First-principles data

tetragonal Zr6PdZn (I4/mmm) was studied in r2SCAN, where its average volume per atom equals 20.9 Å³ per atom.
Within HSE06, tetragonal Cu2GaAlS4 (I-4) is found to have an average volume per atom of 18.8 Å³ per atom.
orthorhombic Ce2Ni2Zn (Immm) was studied in r2SCAN, where its average volume per atom equals 18.7 Å³ per atom.
Within r²SCAN+rVV10, CaCu4P2 (P42/mnm) is found to have an average volume per atom of 14.0 Å³ per atom.
trigonal CaMg2Bi2 (P-3m1) was studied in r2SCAN, where its average volume per atom equals 30.0 Å³ per atom. Experiment gives it a volume of 29.57 Å³/atom (173 K, diffraction).
tetragonal Nb3S2 (I4/mmm) was studied in r²SCAN+D4, where its average volume per atom equals 17.6 Å³ per atom.
Within r2SCAN, perovskite MgNi3C is found to have an average volume per atom of 10.8 Å³ per atom.
Within r2SCAN, CrCu48Sn15 (Fmm2) (no spin) is found to have an average volume per atom of 13.9 Å³ per atom.
Within r²SCAN+rVV10, tetragonal ZnBe4Te5 (I-4) is found to have an average volume per atom of 23.4 Å³ per atom.
Within r²SCAN+rVV10, tetragonal Cs5Hg19 (I4/m) is found to have an average volume per atom of 31.5 Å³ per atom. As measured, it has a volume of 31.39 Å³/atom (diffraction).
Within r2SCAN, SrCaHf2O6 (Imm2) is found to have an average volume per atom of 13.3 Å³ per atom.
monoclinic Y6Pd2C (P2_1/c) was studied in HSE06, where its average volume per atom equals 25.0 Å³ per atom.
tetragonal CuPdS2 (P4_2/mmc) was studied in r2SCAN, where its average volume per atom equals 18.1 Å³ per atom.
scheelite-type BaMoO4 (I41/a) was studied in r²SCANh, where its average volume per atom equals 16.7 Å³ per atom. In the lab, it shows a volume of 16.67 Å³/atom (298 K, diffraction).
Within r2SCAN, Pd7AgAs2 (I4/mmm) is found to have an average volume per atom of 16.2 Å³ per atom.
1T-HfTe2 (P-3m1) was studied in rev-vdW-DF2, where its average volume per atom equals 29.9 Å³ per atom.
Within r2SCAN, orthorhombic TiRu7O16 (Immm) is found to have an average volume per atom of 10.5 Å³ per atom.
Within HSE06+D3, hexagonal TiW7S16 (P-6m2) is found to have an average volume per atom of 16.8 Å³ per atom.
cubic Sr3BiN (Pm-3m) was studied in r²SCANh, where its average volume per atom equals 28.4 Å³ per atom.
monoclinic NbTe2 was studied in optB86b-vdW, where its average volume per atom equals 26.2 Å³ per atom. In experiments on it, the volume is 26.20 Å³/atom (diffraction).
Within r²SCAN+rVV10, hexagonal WSi2 is found to have an average volume per atom of 13.3 Å³ per atom. Measurements on WSi2 (I4/mmm) find a volume of 13.48 Å³/atom (diffraction).
orthorhombic Ba2Si5N8 (Pmn2_1) was studied in r2SCAN, where its average volume per atom equals 12.6 Å³ per atom.
Within r²SCAN+rVV10, InSiS3 (R-3) is found to have an average volume per atom of 21.7 Å³ per atom.
Within r²SCAN+rVV10, anti-Ruddlesden-Popper Ca4Sb2O (I4/mmm) is found to have an average volume per atom of 25.2 Å³ per atom. In experiments on Ca4Sb2O (I4/mmm), the volume is 25.53 Å³/atom (diffraction).